{"formula": "AlSbO4", "sg": "P3121", "case": "at 1.5 GPa", "xc": "PBE", "average volume per atom [Å³ per atom]": 15.4}
{"formula": "Y2BAlN4", "sg": "Pmm2", "xc": "PET-OMAD-S (machine-learned potential)", "average volume per atom [Å³ per atom]": 12.3}
{"formula": "Li4Cd2SnGeS8", "sg": "Pm", "case": "at 0.5 GPa", "xc": "r²SCAN", "average volume per atom [Å³ per atom]": 21.8}
{"formula": "O₂Ti-II", "case": "+1.5% biaxial strain in the (100) plane", "xc": "MACE-MPA-0 (machine-learned potential)", "average volume per atom [Å³ per atom]": 10.7, "experiment": "unstrained O2Ti (P42/mnm): volume 10.41 Å³/atom (diffraction)"}
{"formula": "Ge₇Si₂Sn", "sg": "#160", "case": "+2.25% biaxial strain in the (0001) plane", "xc": "PET-OMat-S (machine-learned potential)", "average volume per atom [Å³ per atom]": 25.2}
{"formula": "C₂HfMo", "sg": "#166", "xc": "PBEsol", "average volume per atom [Å³ per atom]": 11.0}
{"formula": "zinc-blende SnC", "sg": "F-43m", "xc": "LDA", "average volume per atom [Å³ per atom]": 15.6}
{"formula": "CoPdRuSi₆", "sg": "#107", "xc": "PBEsol", "average volume per atom [Å³ per atom]": 14.4}
{"formula": "AuBrClIn", "sg": "#38", "xc": "optB88-vdW", "average volume per atom [Å³ per atom]": 25.8}
{"formula": "VNbCN", "sg": "P3m1", "case": "-1.5% biaxial strain in the (0001) plane", "xc": "r²SCAN", "average volume per atom [Å³ per atom]": 9.6}
{"formula": "CdMgO₃Zn", "sg": "#156", "case": "-0.75% uniaxial strain along [1-100]", "xc": "PBE", "average volume per atom [Å³ per atom]": 11.0}
{"formula": "Bi₂O₂Se", "sg": "#139", "case": "+1.5% uniaxial strain along [001]", "xc": "PBEsol", "average volume per atom [Å³ per atom]": 18.9, "experiment": "unstrained Bi2O2Se (I4/mmm): volume 18.49 Å³/atom (diffraction)"}
{"formula": "AlGeLa", "sg": "#109", "xc": "PET-OMat-S (machine-learned potential)", "average volume per atom [Å³ per atom]": 23.7, "experiment": "volume 23.23 Å³/atom (diffraction)"}
{"formula": "O₆Si₂Zr", "sg": "#21", "xc": "SevenNet-l3i5 (machine-learned potential)", "average volume per atom [Å³ per atom]": 17.6}
{"formula": "CoKO₃Y", "sg": "#44", "xc": "MACE-MPA-0 (machine-learned potential)", "average volume per atom [Å³ per atom]": 14.0}
{"formula": "rhombohedral KNbO₃", "xc": "PET-MAD-S 1.6 (machine-learned potential)", "average volume per atom [Å³ per atom]": 13.1, "experiment": "KNbO3 (P4mm): volume 12.98 Å³/atom (diffraction)"}